Calculated properties

## α-LaC2, substitutional boron on the carbon site (B_C), substituted fraction x = 1/16
DFT (PBEsol) results
ΔE_sub: 0.85 eV

## beta-Si3N4 (space group P63/m), (0001) surface, 7.3 Å film
MS2 results
remark: doubtful: it includes the strain energy of another functional's geometry
specific surface energy: 2.97 J m⁻²
experiment: Si3N4 (phase not stated): mean surface energy = 1.8 J/m² (powder, clean, not oxidised)

## cobalt copper silicide (CoCuSi2) (space group Pmc2_1, #26), (010) facet, d_slab = 11.3 Å
DFT (PBEsol) results
specific surface energy: 1.92 J m⁻²

## sodium silver indium sulfide (Na2AgIn3S6) (space group C2/m, #12), (010) facet, d_slab = 11.3 Å
DFT (r2SCAN) results
specific surface energy: 0.55 J m⁻²

## tungsten sulfide (WS3) (space group Imma, #74)
GFN1-xTB (tight binding) results
density of electronic states g(E) within roughly 0.4 eV on either side of the Fermi level: 0.488 states/eV per atom

## orthorhombic NiSi (space group Pnma, #62)
DFT (PBE) results
length of lattice vector a: 5.186 angstrom
cell length b: 3.357 angstrom
c lattice constant: 5.618 angstrom
experiment: a = 5.175, b = 3.332, c = 5.609 Å (diffraction, on the paper's own axes)

## SiO2 (space group P6322), As substituting for O (site 2 of 2), 1 in 24
PBE+D3(BJ) results
net spin magnetization integrated over the cell: 1 Bohr magnetons
largest atomic spin magnetic moment: 0.389 Bohr magnetons

## NbMoS4 (space group C2/m), sheet, 1 layer
PBE+D3(BJ) results
energy of cleavage: 0.57 J m⁻²

## YCu2 intermetallic (space group Imma, #74), (100) facet, d_slab = 6.4 Å
DFT (r2SCAN) results
electron work function: 3.66 eV

## aluminum gallium arsenide (Al5GaAs6) (space group P31m, #157)
DFT (PBEsol) results
ρ: 3.941 g/cm^3
average nearest-neighbor distance ⟨d_NN⟩: 2.459 angstrom
length of lattice vector a: 6.947 angstrom
c lattice constant: 6.595 angstrom
mean nearest-neighbour (NN) distance of gallium for a coordination number of 4: 2.467 angstrom
mean nearest-neighbour (NN) distance of aluminum for a coordination number of 4: 2.461 angstrom

## SnPtS2Se2, sheet
DFT (PBEsol) results
length of lattice vector a: 3.678 angstrom
cell length b: 6.356 angstrom
vertical distance between the top and bottom atoms: 2.858 angstrom

## CaCu5-type GdCo5
PBEsol+U results
remark: not the ground state
total magnetic moment per atom: 2.32 Bohr magnetons per atom
experiment: saturation moment per atom = 0.2 μB (hexagonal, 0 K)

## Ta2Nb2CN3 (space group P3m1, #156)
PET-OMat-S (machine-learned potential) results
E_f: -0.96 eV per atom

## Hg3Zn2SeTe4 (space group Cm, #8), neutral tellurium monovacancy (V_Te) (site 4 of 4), 30-atom supercell
HSE06+D3(BJ) results
calculated largest spacing between adjacent energy levels near the Fermi level: 0.594 eV
calculated E_LUMO − E_HOMO: 0.594 eV

## hexagonal Li3Sb (space group P63/mmc)
MACE-MPA-0+D3(BJ) (machine-learned potential) results
mean atomic volume: 18.2 Å^3/atom
experiment: volume = 19.88 Å³/atom (diffraction)

## cobalt manganese phosphide (CoMnP2), (010)-cut slab, slab thickness of about 10 Å, surface indexed in the ordered cell
DFT (PBE) results
remark: doubtful: a missing or small moment may come from starting with too little spin, or none
density of electronic states g(E) within roughly 0.2 eV on either side of the Fermi level: 0.821 states/eV per atom

## ThAl2 intermetallic (space group Fd-3m, #227), substitutional nickel on the aluminum site (Ni_Al), substituted fraction x = 1/16
DFT (PBEsol) results
ΔE_sub: -0.03 eV

## zinc-blende CdTe (space group F-43m), Cl substituting for Te, 1 in 16
DFT (PBE) results
length of lattice vector a: 6.602 angstrom
mean dopant-site bond length (CN = 4): 2.932 angstrom
volumetric strain based on volume per atom: 0.363 %

## tin platinum sulfide (Sn3PtS8) (space group R-3m, #166)
DFT (PBEsol) results
calculated VBM–CBM gap: 0.89 eV

## TiPtSeS2Te, 2D sheet
DFT (PBE) results
remark: doubtful
electron work function: 4.61 eV

## SnGe (space group F-43m), neutral Li interstitial, 32-atom cell, Ge-rich
DFT (r2SCAN) results
remark: doubtful: it includes the strain energy of another functional's geometry
E_f: -0.23 eV

## sodium aluminum germanide (NaAlGe) (space group P4/nmm, #129), (100) facet, d_slab = 6.3 Å
DFT (r2SCAN) results
remark: doubtful: it includes the strain energy of another functional's geometry
specific surface energy: 0.72 J m⁻²

## calcium cobalt nickel arsenide (CaCoNiAs2) (space group I-4m2, #119), (100) facet, d_slab = 6.0 Å
DFT (PBEsol) results
total magnetic moment per atom: 0.00 Bohr magnetons per atom

## rutile-type ZrO2(001) surface, d_slab = 8.1 Å
DFT (PBEsol) results
electron affinity (EA): 2.17 eV
experiment: ZrO2 (phase not stated): electron affinity = 2.5 eV